First-principles data

When BaCaHfSnO₆ (space group I4̄) is calculated with r²SCAN+D3(BJ)-ATM, the formation enthalpy is -3.1 eV per atom.
In experiments on the (001) surface of Fe (Im-3m), the work function is 4.4 eV ((001) face, approximate value). We ran DFT-PBE on an alpha-Fe(001) slab (10.1 Å film) and found that its work function φ is 3.9 eV.
When cadmium on the gallium site in GaAlO₃ (space group R3c) (1 in 8) is calculated with MACE-MPA-0 (machine-learned potential), the energy of substitution is 3.5 eV.
When a neutral vacancy on the antimony sublattice in Pa₃Sb₄ (space group I4̄3d) (28-atom cell, Sb-rich) is calculated with DFT-PBEsol, the ΔE_f is 3.1 eV.
When germanium on the antimony site (site 1 of 2) in ordered AlP₀.₂As₀.₄Sb₀.₄ (space group Cm) (1 in 6) is calculated with DFT-PBE, the lattice parameter a is 13.76 Å, the b-axis length is 4.080 Å, the c lattice constant is 10.20 Å, the doped-site bond distance d_avg, averaged over the 4 nearest neighbours is 2.490 Å and the per-atom volume change ΔV/V_0 is -1.491 %.
We ran PBE+D3(BJ) on a neutral selenium interstitial in ordered MoS₁.₅Se₀.₅ (space group Pmm2) (24-atom cell, from the pure elements) and found that its ΔE_f is 3.1 eV.
We ran PBE+D3(BJ) on an ordered Al₀.₅Ga₀.₅As(010) slab (space group Cm) (7.9 Å film) (remark: doubtful: it includes the strain energy of another functional's geometry) and found that its γ_surf is 0.8 J m-2.
In the lab, WSSe (P3m1) shows an optical gap of 1.89 eV (film, 1 layer, 4 K, reflectance contrast and photoluminescence). When antimony on the selenium site in 2H-WSSe (1 in 8) is calculated with DFT (LDA), the calculated largest energy gap near the Fermi level is 0.655 eV and the calculated HOMO-LUMO energy gap ΔE_HL is 0.000 eV.
We ran DFT-PBEsol on an Ag₂CuSn(100) slab (space group Pmn2₁) (6.9 Å film) and found that its γ_surf is 0.9 J m-2.
We ran HSE06@PBE on a (010) thin film of ordered In₀.₅Al₀.₅N (about 12 Å thick (on the ordered crystal's own axes)) and found that its electron affinity (EA) is 3.9 eV.
When a sheet of Mo4Se7S (space group R3m) (1 layer) is calculated with PBE+D3(BJ), the calculated smallest direct gap is 1.532 eV.
We ran SevenNet-l3i5 (machine-learned potential) on CoCu₂ (space group I4/mmm) and found that its cell volume per atom is 12 Å^3/atom.
When Sc substituting for Mg in η-MgZn2 (space group P63/mmc) (1 in 12) is calculated with DFT-PBE (remark: doubtful: it includes the strain energy of another functional's geometry), the energy of substitution is -1.0 eV.
As measured, BN (phase not stated) has a band gap of 6.4 eV (300 K, indirect). When w-BN is calculated with DFT-HSE06, the calculated largest energy gap near the Fermi level is 6.556 eV and the calculated HOMO-LUMO energy gap ΔE_HL is 6.556 eV.
We ran DFT-r2SCAN on ScNb3Re2 (space group Cm) and found that its near-Fermi-level density of states (DOS, window half-width ≈ 0.4 eV) is 0.507 states/eV per atom.
In the lab, GaS (hexagonal layered, P63/mmc) shows an optical gap of 3.02 eV (few layers, film, 2 layers, UV-visible absorption spectroscopy). We ran vdW-DF2 on a two-dimensional structure of hexagonal GaS (2 layers) and found that its calculated E_g is 1.3 eV.
We ran DFT-r2SCAN on silicon on the arsenic site (next to 4 Ga) in InGa₅As₂Sb₄ (space group P3m1) (1 in 6) and found that its lattice parameter a is 4.277 Å, its c lattice constant is 20.96 Å, its doped-site bond distance d_avg, averaged over the 4 nearest neighbours is 2.462 Å and its per-atom volume change ΔV/V_0 is -0.624 %.
When oxygen on the nitrogen site in wurtzite AlN (space group P6₃mc) (1 in 18) is calculated with PW91 (remark: doubtful), the net spin magnetization integrated over the cell is 0.480 μ_B and the maximum local spin moment is 0.045 μ_B.
We ran DFT-r2SCAN on neutral cadmium on the tellurium site in zincblende CdTe (space group F4̄3m) (32-atom cell) and found that its maximum local spin moment is 0.145 μ_B.
When ordered Sc₀.₂₅Al₀.₇₅N (space group P4̄3m) is calculated with WC, the cell volume per atom is 11 Å^3/atom.
We ran MS2 on the (110) surface of BC2N (space group P2221) (7.7 Å film) and found that its electron affinity (EA) is 4.4 eV.
We ran DFT-PBE on a MgPbO₂(100) slab (space group P4/nmm) (9.6 Å film) and found that its ionisation energy is 5.0 eV.
We ran DFT-PBE on Hf3CN2 (space group P-3m1) and found that its formation enthalpy is -1.5 eV per atom.
We ran DFT-r2SCAN on Au (space group Im-3m) (remark: doubtful) and found that its near-Fermi-level density of states (DOS, window half-width ≈ 0.2 eV) is 0.263 states/eV per atom.
We ran DFT-PBE on CoNi₃B₂ (space group Fmm2) and found that its total magnetic moment per atom is 0.1 Bohr magnetons per atom.
We ran DFT-r2SCAN on a (111) film of RuGe2 (about 14 Å thick, with Ir for the outermost Ge) and found that its work function φ is 5.6 eV.
When SrAlGa₃ (space group I4̄m2) is calculated with PET-OMat-S (machine-learned potential), the cell volume per atom is 22 Å^3/atom.
When neutral niobium on the hafnium site (site 1 of 3) in Hf₃NbS₈ (space group P2/m) (24-atom cell) is calculated with r²SCAN+rVV10, the near-Fermi-level density of states (DOS, window half-width ≈ 0.4 eV) is 0.349 states/eV per atom.
We ran MACE-MPA-0 (machine-learned potential) on NaBiTiSnO₆ (space group R3) and found that its cell volume per atom is 13 Å^3/atom.
Experimentally, Mo2C (phase not stated) has a work function of 4.74 eV. We ran DFT (LDA) on an orthorhombic Mo₂C(010) slab (12.1 Å film) and found that its work function φ is 4.6 eV.
When a CdIn₂Se₄(101) slab (space group I4̄2m) (10.6 Å film) is calculated with HSE06@PBE, the ionisation energy is 6.4 eV.
When BaSrF4 (space group R-3m) is calculated with DFT-PBE, the cell volume per atom is 19 Å^3/atom.